First-principles data

| Compound | Symmetry | System | Theory | Result | experimental value |
|---|---|---|---|---|---|
| 4H-ZnS | - | -1.6% (0001) biaxial strain | DFT-PBEsol | relative change in the (0001) interplanar spacing 1.040 % | - |
| TiN | - | +1.2% (001) biaxial strain | SevenNet-l3i5 (machine-learned potential) | atomic volume 10 Å^3/atom | unstrained TiN (Fm-3m): volume 9.49 Å³/atom (diffraction) |
| NaPb3 | Pm-3m, No. 221 | - | DFT-PBEsol | atomic volume 28 Å^3/atom | volume 29.13 Å³/atom (diffraction) |
| cubic antiperovskite Li3OCl | - | (111)-plane biaxial strain: +2.25%, cell clamped out of plane | GW (G0W0@PBE) | theoretical minimum direct band gap 7.091 eV | - |
| PdPt3Si4 | Amm2, No. 38 | - | MACE-MPA-0 (machine-learned potential) | formation energy from the elements -0.6 eV atom⁻¹ | - |
| Co4GeSi3 | R3, No. 146 | +1% (0001) biaxial strain | PET-OMAD-S (machine-learned potential) | atomic volume 11 Å^3/atom | - |
| Nd2MnO4 | Fmmm, No. 69 | - | DFT-HSE06 | net magnetic moment μ 0.1 μB/atom | - |
| GaAlN2 | P3m1, No. 156 | - | HSE06@PBE | theoretical band gap 4.1 eV | - |